Within LDA, Li2CN2 (lithium cyanamide) (I4/mmm, No. 139) (biaxially strained by +1% in the (001) plane) is found to have a frequency of the lowest Γ-point optical mode (negative values denote imaginary frequencies) of 294.5 cm-1, a mean electronic dielectric constant ε_∞ of 2.817, a n_avg (long-wavelength limit, mean over directions) of 1.678 and an extraordinary minus ordinary refractive index of 0.458.

Within r2SCAN+rVV10, Zn4CdSeTe4 (Imm2, No. 44) is found to have a hole effective mass (harmonic mean over directions) of 0.252 m_0.

Within PET-OMat-S (machine-learned potential), Cd7HgS6Se2 (P3m1, No. 156) is found to have a frequency of the lowest Γ-point optical mode (negative values denote imaginary frequencies) of 17.70 cm-1.

C4H5N3O2 (P1, No. 1) (uniaxial [100] strain of -1.5%) was studied in r2SCAN+rVV10, where its hole effective mass (harmonic mean over directions) equals 1.550 m_0.

Ti2SiCrC4 (P3m1, No. 156) was studied in v2-sregTM, where its calculated band gap equals 0.0 eV.

FeTiSi2 (Fm-3m, No. 225) was studied in PBEsol, where its formation energy from the elements equals -0.3 eV per atom.

Within r2SCAN, Al4Bi3Sb (I4mm) (remark: doubtful: it relaxed to a cell whose proportions differ from the given one's by over 8%) is found to have a calculated band gap of 0.0 eV.

Ti5Co6Nb (Cmmm, No. 65) (4 GPa) was studied in PBEsol, where its mean atomic volume equals 13 Å³ per atom.

Within PBEsol, Mn4ScLuC4 (F222, No. 22) (biaxially strained by +1.2% in the (001) plane) is found to have a mean atomic volume of 11 Å³ per atom.

Within PBEsol, Ga4Rh6NbTi (Cmmm, No. 65) (remark: without LO-TO splitting) is found to have an ω_max(Γ) of 272 cm-1.

Al2Mg3P4 (C2/c, No. 15) was studied in PET-OMat-S (machine-learned potential), where its formation energy from the elements equals -0.6 eV per atom.

CoMn5 (Cmmm, No. 65) was studied in LDA (remark: doubtful), where its magnetization M equals 0.0 μB/atom.

ScCs2I5 (P4/mmm, No. 123) (uniaxial [001] strain of -0.75%) was studied in LAK, where its mean atomic volume equals 51 Å³ per atom.

AgPd2Zn (Fm-3m) (started as Fm-3m) was studied in r2SCAN, where its single-crystal elastic constant C44 equals 58.92 GPa and its Voigt-Reuss-Hill Poisson ratio ν_VRH equals 0.417.

CrCo3S6 (R-3) was studied in MACE-MPA-0 (machine-learned potential), where its VRH shear modulus G equals 46.06 GPa, its aggregate Young's modulus Y (VRH) equals 114.9 GPa, its single-crystal elastic constant C11 equals 174.2 GPa, its single-crystal elastic constant C12 equals 64.41 GPa, its single-crystal elastic constant C13 equals 43.55 GPa and its single-crystal elastic constant C33 equals 83.57 GPa.

Within SOGGA, Cu3Ti2 (P4/nmm, No. 129) (under +1.12% shear between [100] and [001]) is found to have a magnetization M of 0.1 μB/atom.

PbZn3CdO6 (R3m, No. 160) was studied in SevenNet-l3i5 (machine-learned potential), where its VRH shear modulus G equals 31.58 GPa, its aggregate Young's modulus Y (VRH) equals 87.09 GPa, its single-crystal elastic constant C11 equals 179.0 GPa, its single-crystal elastic constant C12 equals 107.1 GPa, its single-crystal elastic constant C13 equals 98.57 GPa and its single-crystal elastic constant C33 equals 131.4 GPa.

Fe5Pd6Ge (Immm) was studied in SOGGA11, where its magnetization M equals 1.3 μB/atom.

Ir2CoMoTi2Si3 (Amm2, No. 38) was studied in r2SCAN, where its density of electronic states g(E) within roughly 0.2 eV on either side of the Fermi level equals 0.631 states/eV per atom.

Within HSE06, Zr6SiP2 (P-62m) is found to have a frequency of the lowest Γ-point optical mode (negative values denote imaginary frequencies) of 127.9 cm-1.

Within PET-OMat-S (machine-learned potential), Ni2Au2In3Sn (Pmm2) (remark: without LO-TO splitting) is found to have an ω_max(Γ) of 197 cm-1.

Within rVV10, alpha-lead(II) oxide (P4/nmm, No. 129) is found to have a mean atomic volume of 21 Å³ per atom. In experiments on it, the volume is 19.84 Å³/atom (diffraction).

Within r2SCAN, Ir3Ta4 (P6/mmm, No. 191) is found to have a mean atomic volume of 17 Å³ per atom.

Within r2SCAN, Al3Rh4Mg (I4/mmm, No. 139) is found to have a calculated band gap of 0.0 eV.

Within PBEsol, NaNbS2 (P-6m2) (-1% biaxial strain in the (0001) plane) is found to have a hole effective mass (harmonic mean over directions) of 0.673 m_0, a strain energy of 2.273 meV atom⁻¹ and an average in-plane stress (σ_xx + σ_yy)/2 (tensile > 0) of -2.099 GPa.

Within TM, rock-salt TiC (Fm-3m) is found to have a mean atomic volume of 10 Å³ per atom. Experiment gives it a volume of 10.13 Å³/atom (diffraction).

Pd3CoTi2Ge3 (Amm2, No. 38) was studied in HSE06, where its calculated band gap equals 0.0 eV.

Au2Pd6Re (C2/m, No. 12) (biaxially strained by -0.5% in the (010) plane) was studied in r2SCAN, where its R(589 nm) equals 69.04 %, its refractive index n (λ = 589 nm) equals 2.884, its k at 589 nm equals 4.709, its refractive index n (λ = 193 nm) equals 1.097 and its k at 193 nm equals 1.715.

Within r2SCAN, Rh6PtCu (C2/m) (on the lattice of Rh6NiCu) is found to have a density of electronic states g(E) within roughly 0.2 eV on either side of the Fermi level of 1.128 states/eV per atom.

V3Se2Te4 (P-6m2, No. 187) was studied in rVV10, where its formation energy from the elements equals -0.3 eV per atom.

Within PBEsol, ZnPb4S3Se2 (I4mm, No. 107) is found to have a formation energy from the elements of -0.5 eV per atom.

Within MS0, PtSn (Pm-3m) is found to have a formation energy from the elements of -0.2 eV per atom. Experiment gives PtSn (NiAs type, P63/mmc) a formation enthalpy of -117 kJ/mol (298 K).